In the lab, CaAl2S4 (Fddd) shows an optical gap of 4.83 eV (at 13 K, by optical absorption, on a single crystal). hybrid DFT (HSE06) predicts that calcium thioaluminate (Pnma) has a calculated minimum direct energy gap of 3.89 eV.
Experimentally, NaAgF4 (KBrF4 type, I4/mcm) has a density of 4.23 g/cm³ (powder, X-ray density). HSE06+D3 predicts that NaAgF₄ (Cmc2₁) has a calculated minimum direct energy gap of 3.94 eV, a calculated band gap in the presence of spin-orbit coupling of 3.91 eV, a mass per unit volume of 4.11 g/cm^3 and an energy above the convex hull of competing phases of 57 meV per atom.
hybrid DFT (HSE06) gives BaCaSi2N4 (P21/c) a calculated minimum direct energy gap of 4.53 eV.
DFT (r2SCAN) gives Sr2ZrTiN4 (P4/nmm) a calculated minimum direct energy gap of 0.95 eV.
HSE06+D3 gives Ba₄Cu₂MgScO₅Te₂F (P4/nmm) a calculated minimum direct energy gap of 2.10 eV, a calculated band gap in the presence of spin-orbit coupling of 1.86 eV, a mass per unit volume of 6.34 g/cm^3 and an energy above the convex hull of competing phases of 40 meV per atom.
Experiment gives Bi2O3 (P-421c) a band gap of 2.58 eV (β, tetragonal) and a density of 9.14 g/cm³ (β, tetragonal). hybrid DFT (HSE06) gives Bi2O3 (P-421c) a calculated minimum direct energy gap of 2.86 eV, a mass per unit volume of 8.74 g/cm^3 and an energy above the convex hull of competing phases of 12 meV per atom.
hybrid DFT (HSE06) predicts that Zn₂PCl (P2₁2₁2₁) has a calculated minimum direct energy gap of 3.18 eV, a mass per unit volume of 3.40 g/cm^3 and an energy above the convex hull of competing phases of 9 meV per atom.
r²SCAN+U gives Ti₄VO₈ (P1) a calculated minimum direct energy gap of 0.77 eV.
hybrid DFT (HSE06) predicts that Ba4NbBi4 (P42/nmc) has a calculated minimum direct energy gap of 0.32 eV.
hybrid DFT (HSE06) predicts that LiSnN (P6₃mc) has a calculated minimum direct energy gap of 2.36 eV.
hybrid DFT (HSE06) gives Rb₂SbH (I4mm) a calculated minimum direct energy gap of 1.97 eV and a calculated band gap in the presence of spin-orbit coupling of 1.71 eV.
As measured, SrZnO2 (Pnma) has a band gap of 3.95 eV (nanostructure, optical absorption edge). hybrid DFT (HSE06) predicts that SrZnO2 (P4/mmm) has a calculated minimum direct energy gap of 1.03 eV and a calculated band gap in the presence of spin-orbit coupling of 0.59 eV.
hybrid DFT (HSE06) predicts that Cu₂BeSiSe₂S₂ (Pc) has a calculated minimum direct energy gap of 3.16 eV, a calculated band gap in the presence of spin-orbit coupling of 3.00 eV, a mass per unit volume of 4.38 g/cm^3 and an energy above the convex hull of competing phases of 10 meV per atom.
hybrid DFT (HSE06) predicts that TlGaSe2 (P-4m2) has a calculated minimum direct energy gap of 0.72 eV.
In the lab, Cd0.25Zn0.75O (alloy, P63mc) shows a band gap of 2.46 eV (film, near-band-edge luminescence). hybrid DFT (HSE06) gives ordered Cd₀.₂₅Zn₀.₇₅O (P4̄3m) a calculated minimum direct energy gap of 1.90 eV, a mass per unit volume of 5.98 g/cm^3 and an energy above the convex hull of competing phases of 41 meV per atom.
hybrid DFT (HSE06) gives NaBeAsO₄ (I4̄) a calculated minimum direct energy gap of 6.77 eV.
hybrid DFT (HSE06) predicts that Bi₁₄Mo₅O₃₆ (C2) has a calculated minimum direct energy gap of 3.66 eV.
DFT (r2SCAN) gives Hf₃Si₂₁N₃₂ (P6̄) a calculated minimum direct energy gap of 2.34 eV and a calculated band gap in the presence of spin-orbit coupling of 2.21 eV.
hybrid DFT (HSE06) predicts that Cs2Na2Bi2TeS3 (Pc) has a calculated minimum direct energy gap of 2.12 eV.
hybrid DFT (HSE06) gives Ag6(SO4)(SeO4)F2 (F-43m) a calculated minimum direct energy gap of 2.28 eV and a calculated band gap in the presence of spin-orbit coupling of 1.83 eV.
hybrid DFT (HSE06) gives Ga₂TiS₄ (P3m1) a calculated minimum direct energy gap of 1.34 eV, a calculated band gap in the presence of spin-orbit coupling of 1.16 eV, a mass per unit volume of 3.15 g/cm^3 and an energy above the convex hull of competing phases of 34 meV per atom.
hybrid DFT (HSE06) predicts that CrV₅F₂₄ (P2) has a calculated minimum direct energy gap of 2.68 eV.
Measurements on Bi2Te3 (R-3m) find a smallest direct gap of 0.18 eV. hybrid DFT (HSE06) predicts that alpha-dibismuth tritelluride has a calculated minimum direct energy gap of 0.91 eV.
hybrid DFT (HSE06) predicts that Al3BC (P63/mmc) has a calculated minimum direct energy gap of 2.34 eV.